First-principles data

r2SCAN run on CuNiTe2 (P-3m1), (0001) surface, no spin finished: specific surface energy = 0.1 J/m²
r2SCAN+U run on Y₂MoO₆ (P321) finished: net magnetization = 0.0 Bohr magnetons per atom
r2SCAN run on Li₃Fe₁₃Co₃₂Sn₁₄P₂ (P4̄m2) finished: volume = 13 A^3/atom
HSE06 run on CaCu₂ZrO₄ (Pbcm) finished: calculated direct band gap = 3.53 eV, bandgap calculated with spin–orbit coupling (SOC) = 3.51 eV
G₀W₀@r2SCAN (with r2SCAN's spin-orbit coupling added) run on Ba₂AcZr₃AsO₈ (P4mm) finished: calculated G0W0+SOC direct band gap = 1.93 eV, calculated direct QP gap minus fundamental QP gap (G_0W_0, SOC included) = 0.00 eV
r2SCAN run on LiPt2Zn (Fm-3m), (210) surface finished: work function = 4.2 eV
r2SCAN+rVV10 run on CuAl₃PN₅ (310) (C222₁) (remark: may be polar) finished: specific surface energy = 2.6 J/m²
HSE06 run on CaPd₃O₄ (Pm3̄n) finished: calculated direct band gap = 0.34 eV, bandgap calculated with spin–orbit coupling (SOC) = 0.26 eV; vs measured: band gap 0.12 eV (NaPt3O4-type, optical spectroscopy), band gap 0.25 eV (cubic NaPt3O4-type, ceramic, transport measurements)
r2SCAN+rVV10 run on NiAs-type BaO (P6₃/mmc) finished: formation energy = -2.7 eV atom⁻¹; vs measured: BaO (cubic, Fm-3m): formation enthalpy -548.1 kJ/mol (298 K)
r2SCAN0 run on Y₂Mo₃O₁₂ (R3̄c) finished: formation energy = -2.7 eV atom⁻¹
G₀W₀@r2SCAN run on RbBa2PCl2 (P-3m1) finished: calculated Eg^G₀W₀ = 2.71 eV
r2SCAN run on Lu₃Mg₂GaHf₂O₁₂ (101) (I4₁/acd) (remark: may be polar) finished: specific surface energy = 1.7 J/m²
HSE06 run on NaCa₂ScSb₂N₆ (C2/m) finished: calculated E_gap = 3.0 eV
r2SCAN+rVV10 run on MgHgIn₄Se₈ (F4̄3m) finished: K0 = 62 GPa
SCAN run on zinc-blende GaAs (F-43m) finished: net magnetization = 0.0 Bohr magnetons per atom
r2SCAN run on SrY₂Ge₂Te (001) (Pmmn) finished: work function = 3.3 eV
HSE06 run on Ca2ZnSn2O7 (Cmc21) finished: calculated direct band gap = 3.78 eV
r2SCAN run on InAlO₃ (P6₃/mmc), neutral O-site vacancy, O-rich chemical potentials finished: formation energy E_f = 5.0 eV
r2SCAN run on NiPd₃Ge₃As (Pm) finished: crystallographic density Dx = 8.88 g/cm³, decomposition energy (negative if stable) = 57 meV per atom, cohesive energy of the solid = 4.27 eV atom⁻¹, density of states at the Fermi energy = 0.32 per eV per atom
r2SCAN run on BiCuOS (P4/nmm) finished: formation energy = -0.8 eV atom⁻¹
r2SCAN run on RbScZr2O6 (P-31m) finished: net magnetization = 0.0 Bohr magnetons per atom
r2SCAN run on AgCu₂NbSe₄ (P4̄2m) finished: volume = 25 A^3/atom
r2SCAN run on Li₅Ti₂TaSi₃O₁₅ (Cmme) finished: net magnetization = 0.0 Bohr magnetons per atom
r2SCAN run on YFe₁₁Si (P4/nmm) finished: volume = 13 A^3/atom
r2SCAN+rVV10 run on trigonal HfMo₂O₈ (P3̄1c) finished: formation energy = -2.6 eV atom⁻¹
PBEsol, with faces that a learned potential relaxed and DFT didn't run on K₂MgSnSe₂S₂ (P4̄2₁m) finished: E_form of a 5 nm particle from MLFF-relaxed slabs not re-relaxed in DFT = -0.928 eV atom⁻¹
r2SCAN run on Ca₂ZrO₄ (110) (Pbca) finished: specific surface energy = 1.2 J/m²
PBEsol run on pyrochlore iridate Nd₂Ir₂O₇ finished: elastic shear modulus = 74 GPa, modulus of elasticity in tension = 198 GPa
LDA run on Ni₃Ru₂Al₆ (123) (Immm), NM calculation finished: specific surface energy = 2.1 J/m²
r2SCAN run on TiMoN₂ (012) (Pmm2) finished: specific surface energy = 2.9 J/m²
HSE06 run on CsKSiAs₂ (C2/m) finished: calculated direct band gap = 2.04 eV, bandgap calculated with spin–orbit coupling (SOC) = 1.59 eV
r2SCAN, of the electrons alone, at long wavelengths run on MgO (P63/mmc) finished: refraction index = 1.732, n_max − n_min = 0.006; vs measured: MgO (Fm-3m): refractive index 1.71 (infrared, 1-5 um)